Task: estimate the HSE06 result for CaAl2ThO6 (R32).
Answer: calculated least direct gap 6.68 eV

Task: estimate the r2SCAN result for C1 Hf2 N1 (No. 123).
Answer: magnetic moment 0.0 μB/atom

Q: What does HSE06 give for BaLu2MgO5 (Cmcm) (no spin)?
A: The formation energy is -3.2 eV/atom.

Task: estimate the r2SCAN+U+rVV10 result for the rubidium titanium chloride RbTiCl3 (No. 167).
Answer: magnetic moment 0.0 μB/atom

Q: What does r2SCAN give for the magnesium iridium boride MgIr3B2 (No. 180)?
A: The calculated band gap is 0.0 eV.

Q: What does r2SCAN+U give for Cl2 I1 Ti1 (No. 1)?
A: The density is 3.21 g/cm³ and the energy above competing phases is 14 meV/atom.

Task: estimate the PBE result for Ge1 Na4 Se4 (No. 114).
Answer: formation energy -0.9 eV/atom

Q: What does r2SCAN+rVV10 give for the sodium copper palladium bromide NaCuPdBr6 (No. 146)?
A: The formation energy is -0.6 eV/atom.

Q: What does PBE give for PdPt3 intermetallic (No. 139)?
A: The magnetic moment is 0.0 μB/atom.

Q: What does HSE06 give for Nb2VO4 (P-3m1)?
A: The calculated least direct gap is 0.81 eV.

Q: What does HSE06 give for Li2 Mn1 Se1 Te1 (No. 24)?
A: The calculated band gap is 3.2 eV.

Task: estimate the r2SCAN+rVV10 result for Gadox (GOS).
Answer: calculated least direct gap 3.31 eV
Experimentally, it has an optical gap of 4.6 eV (roughly, at an unstated temperature).